DFT results

crystal	space group	theory	remark	result	measured
CuSO4	Pnma	revTPSS	-	atomic volume 12 Å3/atom	volume 11.27 Å³/atom (100 K, diffraction)
trigonal S1 Se1 Zr1	#156	vdW-DF2	-	unit-cell edge length a 3.846 Å; c lattice constant 6.253 Å	-
MnNi	P4/mmm	MACE-MPA-0 (a learned potential that was trained on PBE), at its own relaxed structure and not DFT's	in space group Pm-3m	E_form 0.0 eV per atom	-
CsLu7Se11	Cmce	vdW-DF2	-	atomic volume 31 Å3/atom	volume 28.19 Å³/atom (293 K, diffraction)